Calculated properties

HSE06@PBE predicts that half-Heusler GeHfPt (under biaxial strain of +1% in the (110) plane) has a theoretical direct gap Eg,dir of 1.743 eV.
GW (G0W0 from PBE) gives Al2PSb (space group P3m1) a theoretical direct gap Eg,dir of 0.859 eV.
As measured, CaF2 (Fm-3m) at ambient pressure has a smallest direct gap of 12.1 eV (far-UV reflectance). PBE0@PBE gives α-CaF2 (at p = 20 GPa) a theoretical direct gap Eg,dir of 11.63 eV.
When CSi (3C, F-43m) at ambient pressure is measured, the smallest direct gap is 6.0 eV (298 K). GW (G0W0 from PBEsol) predicts that 3C-CSi (at p = 10 GPa) has a theoretical direct gap Eg,dir of 5.685 eV.